Simulation summary

PBE+U run on BaCr2Si2O8 in P-3m1 finished: total magnetic moment per atom = 0.00 μB per atom
LDA run on Si2CO6 in C2, uniaxial strain ε = -2.4% along [010] finished: V/N = 9.9 Å³ per atom
PET-MAD-S 1.6 (machine-learned potential) run on Cd4SSeTe2 in Pm finished: lowest zone-center optical phonon frequency (negative if imaginary) = 20.05 cm⁻¹
PBE run on body-centered cubic Ag finished: V/N = 17.9 Å³ per atom [experiment: Ag (Fm-3m): volume 17.05 Å³/atom (293 K, diffraction)]
LDA run on eta2-AlCu in C2/m, uniaxial strain ε = +1.5% along [001] finished: electronic DOS in a window of about ±0.2 eV centered on the Fermi energy = 0.202 states/eV per atom, strain energy per atom = 1.431 meV atom⁻¹, uniaxial stress σ (positive in tension) = 2.475 GPa
MACE-MPA-0 (machine-learned potential) run on Nb3AlC2 in P6_3/mmc, -1.5% strain along [0001], no Poisson relaxation finished: strain energy per atom = 3.494 meV atom⁻¹, uniaxial stress σ (positive in tension) = -5.477 GPa
PET-OMat-S (machine-learned potential) run on Sc5Al3N8 in Pm finished: lowest zone-center optical phonon frequency (negative if imaginary) = 146.1 cm⁻¹
CHGNet 0.3.0 (machine-learned potential) run on CuAl3 in C2/m finished: V/N = 15.2 Å³ per atom
PBE run on BiAlO3 in R-3c finished: effective mass of electrons = 0.44 mₑ
PBE run on cubic perovskite CsPbCl3 finished: V/N = 37.6 Å³ per atom [experiment: volume 35.22 Å³/atom (diffraction)]
PBE run on MgSiO3 in R3c, -3% uniaxial strain along [0001] finished: a = 4.904 Å, c-axis length = 12.19 Å, calculated density = 3.939 g/cc, average nearest-neighbor distance = 1.819 Å, shortest Mg–X distance (X in the first shell) = 2.013 Å, longest Mg–neighbour distance in the first coordination sphere = 2.163 Å [experiment: unstrained MgSiO3 (phase not stated): density 3.21 g/cm³ (293 K)]
HSE06@PBE run on Tl2ClI in Amm2, -1.6% biaxial strain in the (001) plane finished: computed Eg (direct) = 2.114 eV
rev-vdW-DF2 run on HfSi3C2Ge2 in P3m1 finished: V/N = 15.1 Å³ per atom
PBE run on Fe3Ir2Co3Ga2 in P4mm finished: V/N = 12.6 Å³ per atom
PBEsol run on Pb3HfTi2O9 in Cmmm finished: a = 5.631 Å, unit-cell edge length b = 16.89 Å, c-axis length = 4.006 Å, calculated density = 9.064 g/cc, average nearest-neighbor distance = 2.091 Å
PET-OMat-S (machine-learned potential) run on CuAu-I-type Ga2SbAs finished: V/N = 26.9 Å³ per atom
PBE+U run on La4CuAlO8 in C2/m, (010) in-plane biaxial strain of -2.4% (remark: doubtful) finished: effective mass of electrons = 1.09 mₑ
r²SCAN run on Rb4Co2O5 in C2/c finished: total magnetic moment per atom = 0.00 μB per atom
LDA run on Pb4C3Ge in P6_3mc finished: V/N = 19.8 Å³ per atom
CHGNet 0.3.0 (machine-learned potential) run on BaFe2ZrO6 in R3 finished: stiffness matrix element C44 = 19.21 GPa, Poisson's ratio νH in the Hill approximation = 0.359, polycrystalline longitudinal sound velocity = 5.283 km s⁻¹, transverse sound velocity vt of the polycrystalline aggregate = 2.476 km s⁻¹, Debye temperature (elastic) = 352.9 K
r²SCAN run on In3AlN4 in Pm finished: a = 5.557 Å, unit-cell edge length b = 3.419 Å, c-axis length = 5.973 Å, calculated density = 6.256 g/cc, average nearest-neighbor distance = 2.021 Å, β (conventional cell) = 90.24 °
SevenNet-0 (machine-learned potential) run on TlGaZr2O6 in Amm2 finished: enthalpy of formation = -2.32 eV/atom
PBE run on Cs2Au2Br3Cl3 in Fmm2, -2.4% biaxial strain in the (100) plane (remark: doubtful) finished: shortest Au–X distance (X in the first shell) = 2.362 Å, longest Au–neighbour distance in the first coordination sphere = 2.544 Å, ε⊥ (normal to the (100) plane) = 1.643 %
PBEsol run on InBN2 in R3m finished: effective mass of electrons = 0.17 mₑ
RPBE run on CaPdBr6 in R-3 finished: stiffness matrix element C33 = 38.39 GPa, stiffness matrix element C44 = 10.51 GPa, Poisson's ratio νH in the Hill approximation = 0.329, polycrystalline longitudinal sound velocity = 2.738 km s⁻¹, transverse sound velocity vt of the polycrystalline aggregate = 1.384 km s⁻¹, Debye temperature (elastic) = 147.0 K
r2SCAN+rVV10 run on Ga3PSb2 in C222 (remark: doubtful: it includes the strain energy of another functional's geometry) finished: ΔE relative to the I-4m2 configuration = -8.720 meV atom⁻¹
PBE run on NbTe2, nanosheet finished: lowest zone-center optical phonon frequency (negative if imaginary) = 90.43 cm⁻¹
PBEsol run on cubic ZrN, uniaxial strain ε = -0.75% along [001] (remark: without LO-TO splitting) finished: highest optical phonon frequency at Γ = 521 cm⁻¹
PBEsol run on NaSb in P4/mmm, at the lattice parameters of NaBi finished: lowest zone-center optical phonon frequency (negative if imaginary) = 106.2 cm⁻¹
optB88-vdW run on BaSrTi2O6 in P4mm, +3% (001) biaxial strain, out-of-plane dimension fixed finished: computed Eg (direct) = 2.175 eV [experiment: BaSrTi2O6 (alloy, Pm-3m): smallest direct gap 3.96 eV (film, optical transmittance)]
LDA run on FeCoNi in P3m1, (0001) in-plane biaxial strain of +1.5% finished: total magnetic moment per atom = 1.58 μB per atom [experiment: unstrained Fe0.333Co0.333Ni0.333 (alloy, Fm-3m): saturation moment per atom 1.702 μB (5 K, SQUID magnetometry)]
GW (G0W0 from PBE) run on antifluorite Rb2Se in Fm-3m, +0.8% biaxial strain in the (110) plane finished: computed energy band gap = 3.22 eV